First-principles data

crystal	space group	system	expt.	functional	remark	total magnetic moment per atom [μ_B/atom]
tetragonal SrRuO3	I4/mcm	+1% biaxial strain in the (110) plane, other dimensions held	SrRuO3 (Pnma): net moment 0.324 μB/atom (roughly, extrapolated to 0 K, by SQUID magnetometry, on a single crystal)	r²SCAN	-	0.40
vanadium hafnium tungsten sulfide V2HfWS8	Pmm2	on the lattice of V2TiWS8	-	DFT-LDA	-	0.06
Ti3Cu4 intermetallic	I4/mmm	-	-	AM05	-	0.05
FeCuZn6	P4/mmm	-	-	HSE	not the ground state	0.30
MnIn intermetallic	Pm-3m	-	-	DFT-LDA	not the ground state	1.38
ordered Ba0.5Sr0.5MnSnSb	Amm2	-	-	r²SCAN	-	1.05
copper niobium oxide CuNb2O6	P-1	-	-	TASK	not the ground state	0.11
MnRh2Ga intermetallic	Fm-3m	-	-	optB86b-vdW	-	1.02
MgMnNi4Au2N2	I4/mmm	-3% biaxial strain in the (100) plane, other dimensions held	-	vdW-DF-cx	not the ground state	0.35
Ti2PdAg	Fm-3m	-	-	r2SCAN+rVV10	-	0.62
S4 Se2 V2 Zr1	P-3m1	-2.25% biaxial strain in the (0001) plane, other dimensions held	-	HISS	-	0.25
TiNiIrSn intermetallic	I-4m2	-	-	HISS	-	0.25
S2 Se4 V2 W1	Cm	on the lattice of WMo2S2Se4	-	r²SCAN	-	0.20
MgFeGa intermetallic	I4mm	-	-	r²SCAN	not the ground state	0.72
CrMn2Ga intermetallic	Fm-3m	-1.2% biaxial strain in the (001) plane	-	BLYP	-	0.90
VCo intermetallic	Pm-3m	-	-	GGA-PBEsol	-	0.91